First-principles data

With r2SCAN, we obtain for TiSnSr<sub>2</sub>O<sub>6</sub> (#25) a calculated smallest valence-to-conduction band gap at the same k-point of 3.176 eV.
With rev-vdW-DF2, we obtain for ZrMoSe<sub>4</sub> (#187) (-1% (0001) biaxial strain) an E<sub>strain</sub> of 2.686 meV/atom and an average in-plane stress (σ<sub>xx</sub> + σ<sub>yy</sub>)/2 (tensile > 0) of -1.838 GPa.
Calculations on PdFeB<sub>2</sub> (#26) with PBE (remark: doubtful) yield a DOS within ~0.2 eV of E<sub>F</sub> of 0.369 states/eV per atom.
With PBE, we obtain for GeVCSn (#25) a unit cell dimension a of 3.349 Å, a cell parameter along the b axis of 3.772 Å, a c lattice constant of 6.040 Å, a volumetric mass density of 5.534 g/cc and an average distance from each atom to its closest neighbor of 2.141 Å.
Calculations on MnMgO<sub>2</sub> (#160) with PBE yield a volume of 13.0 A^3/atom.
With PET-OMAD-S (machine-learned potential), we obtain for In<sub>3</sub>NPAs (#8) (-0.8% uniaxial deformation along [001]) an E<sub>strain</sub> of 0.268 meV/atom and a uniaxial stress (+ tensile, − compressive) of -0.457 GPa.
With PBE, we obtain for AuInSn3 (Cc) (+0.5% biaxial strain in the (100) plane) a unit cell dimension a of 12.14 Å, a cell parameter along the b axis of 6.755 Å, a c lattice constant of 6.425 Å, a volumetric mass density of 8.421 g/cc, an average distance from each atom to its closest neighbor of 2.906 Å and a minimum distance from Au to its nearest neighbors of 2.892 Å.
With PBEsol, we obtain for Cd<sub>3</sub>SiO<sub>5</sub> (#129) (-0.5% (001) biaxial strain) a calculated band-gap energy of 0.97 eV.
Experimentally, Si0.5Ge0.5 (diamond-type random alloy, Fd-3m) has a highest zone-centre phonon of 490 cm⁻¹ (film, 300 K, Raman scattering). With r2SCAN, we obtain for SiGe (Pmma) (remark: without LO-TO splitting) a top zone-centre optical mode of 486 1/cm.
Measurements on unstrained GeTe (rhombohedral ferroelectric, R3m) find a highest zone-centre phonon of 127 cm⁻¹ (Raman scattering). With PET-OMat-S (machine-learned potential), we obtain for α-GeTe (#160) (-0.75% (0001) biaxial strain) (remark: without LO-TO splitting) a top zone-centre optical mode of 153 1/cm.
With PBEsol, we obtain for Ga<sub>4</sub>Mn (#229) (+1.2% (001) biaxial strain) a volumetric mass density of 6.492 g/cc, an average distance from each atom to its closest neighbor of 2.403 Å, a minimum distance from Mn to its nearest neighbors of 2.403 Å, a distance from Mn to its farthest first-shell neighbor of 2.403 Å and a (001) out-of-plane strain of -0.782 %.
With HSE06, we obtain for ZnHg<sub>2</sub>Te<sub>3</sub> (#5) (+0.5% uniaxial deformation along [100]) a calculated band-gap energy of 1.26 eV.